Calculated properties

When MgSb2O6 (P42/mnm) is measured, the formation enthalpy is -1733 kJ/mol (at 298 K, from the Gibbs energy and entropy). At the MACE-MPA-0 (machine-learned potential) level, trigonal magnesium antimonate in P-31m shows a formation energy of -1.88 eV per atom.

At the vdW-DF3-opt1 level, cubic BeHg3S4 in P-43m (-1.2% (001) biaxial strain) (remark: doubtful: the gap is so narrow that the bands may be inverted) shows a mean electron effective mass of 0.07 electron masses.

According to GGA-PBEsol, tetragonal Cu4O3 in I41/amd (uniaxial [100] strain of -0.75%) has a net magnetic moment of 0.13 μB per atom.

According to HSE06, monoclinic Cd3S4Sn in Pm has a density of 4.566 g/cm³, a mean distance to the nearest neighbour of 2.559 Å, a lattice constant a of 7.247 Å, a lattice constant b of 4.125 Å, a lattice constant c of 7.175 Å and a β of the conventional cell of 97.84 °.

At the MACE-MPA-0 (machine-learned potential) level, tetragonal Bi3Ca7O2 in I4/mmm shows a bulk modulus of 40 GPa.

At the GGA-PBEsol level, tetragonal Mn3Nb2V in I4/mmm shows a formation energy of -0.18 eV per atom.

According to GGA-PBEsol, orthorhombic Al2AuCo2IrMn2 in Imma has a density of 10.69 g/cm³, a mean distance to the nearest neighbour of 2.532 Å, a lattice constant a of 5.948 Å, a lattice constant b of 12.12 Å, a lattice constant c of 5.782 Å and a mean distance from the Au site to its 8 nearest neighbours of 2.601 Å.

According to GGA-PBEsol, V7Ni in Im-3m (remark: without LO-TO splitting) has a highest zone-center phonon frequency of 303 cm⁻¹.

At the r²SCAN level, cubic Rb3Se4Ta in I-43m shows a hole mass (harmonic mean over directions) of 1.271 m_e.

According to HSE06, tetragonal AgAl2CuSe4 in I-42m has a lattice constant a of 7.907 Å, a lattice constant b of 7.908 Å, a lattice constant c of 11.91 Å, a density of 4.827 g/cm³ and a mean distance to the nearest neighbour of 2.448 Å.

At the PBEsol+DMFT level, rhombohedral Fe2Mn6NiSc3 in R-3m shows a largest lasting moment of a d shell in the paramagnet of 0.857 μB, a largest instantaneous moment of a d shell of 2.177 μB and a mass enhancement of the quasiparticles of 1.864.

According to r²SCAN, trigonal BeCd3Mg2Te6 in P3m1 has a volume of 32.7 Å³ per atom.

According to N12, tetragonal AgFePt2 in P4/mmm has a volume of 14.7 Å³ per atom.

At the PET-OMat-S (machine-learned potential) level, tetragonal Br5ClCs2Ti in I4mm shows a formation energy of -1.74 eV per atom.

At the vdW-DF-C09 level, monoclinic Se6Sn2V in C2/m (uniaxial [010] strain of +2%) shows a calculated band gap of 0.00 eV.

According to vdW-DF, LaNiCoSn2 in P4/nmm has a net magnetic moment of 0.12 μB per atom.